According to AM05, a Na-for-Li substitution in a sheet of I6 Li2 Pd1 (sublattice concentration 1/8) has an electron affinity of 5.36 eV.
According to mBEEF, the (11-20) surface of Li6AsSb [P-6m2] (9.0 Å film) has an electron affinity of 2.96 eV.
According to GGA-PBEsol, a (100) slab of Ag1 Lu1 Te2 [P-42_1m, #113] (3.4 Å slab) has an electron affinity of 4.29 eV.
According to rev-vdW-DF2, a (110) slab of ordered In0.5Al0.5Bi [I-42d, #122] (9.3 Å slab) has an electron affinity of 4.02 eV.
According to r2SCAN+D3(BJ)-ATM, an In-for-Zn substitution in a sheet of S2 Sn1 Zn1 (sublattice concentration 1/8) (remark: doubtful) has an electron affinity of 4.63 eV.
According to LDA, a (110) slab of ordered GeS0.5Te0.5 [P2_1/m, #11] (9.9 Å slab) has an electron affinity of 4.50 eV.
According to HSE, a Pb-for-Sn substitution in a sheet of Pt2 Se6 Sn1 (sublattice concentration 1/4) has an electron affinity of 4.40 eV.
At the TASK level, a (0001) slab of Ag2 Cl6 Zr1 [R-3, #148] (17.5 Å slab) shows an electron affinity of 3.98 eV.
According to r2SCAN+rVV10, a sheet of MnPd2O6 [P-31m] (2 layers) has an electron affinity of 6.52 eV.
At the vdW-DF-C09 level, a (010) slab of La1 O6 Sc1 Y2 [Cm, #8] (5.6 Å slab) shows an electron affinity of 1.09 eV.
According to GGA-PBEsol, a (001) slab of O4 Rb1 Re1 [I4_1/a, #88] (9.7 Å slab) has an electron affinity of 3.23 eV.
At the r²SCAN level, F substituting for Cl in a sheet of CdClI (1 in 12) (remark: doubtful) shows an electron affinity of 3.38 eV.
According to LDA, a sheet of Se2 Zr1 [R-3m, #166] (2-layer) has an electron affinity of 5.48 eV. As measured, Se2 Zr1 (P-3m1) has an electron affinity of 5.02 eV ((001) face, photoemission threshold minus known band gap).
At the TASK level, a sheet of YPSe4 shows an electron affinity of 3.96 eV.
At the N12-SX level, the (100) surface of Cs2CdAsH [P21/m] (7.2 Å film) shows an electron affinity of 0.99 eV.
According to HSE, a (100) slab of double perovskite Cs2AgAuCl6 [I4/mmm, #139] (14.4 Å slab) has an electron affinity of 4.86 eV.
According to LDA, a sheet of Pt1 S2 Se2 Sn1 [Cm, #8] (1L) (remark: doubtful) has an electron affinity of 4.69 eV.
At the BLYP level, a (100) slab of As1 Ba2 Mg1 Sb1 [Cmc2_1, #36] (9.5 Å slab) shows an electron affinity of 1.91 eV.
At the HSE06+D3(BJ) level, a sheet of Ta3TeI7 [P63mc] (1 layer) (remark: doubtful) shows an electron affinity of 4.29 eV.
At the HSE level, the (001) surface of KBH4 [P42/nmc] (13.0 Å film) shows an electron affinity of 0.64 eV.
At the r²SCAN level, a (10-10) slab of Ag2 In1 O4 Sc1 [P-3m1, #164] (11.2 Å slab) shows an electron affinity of 4.42 eV.
According to r2SCAN+D3(BJ)-ATM+SOC, a (001) slab of Lu1 Nb1 O4 [C2/m, #12] (13.5 Å slab) has an electron affinity of 3.98 eV.
According to HSE, the (100) surface of In4AlP2Sb3 [C2] (14.6 Å film) has an electron affinity of 3.16 eV.
According to GGA-PBEsol, a (100) slab of PbFCl-type TbOCl (3.9 Å slab) has an electron affinity of 4.46 eV.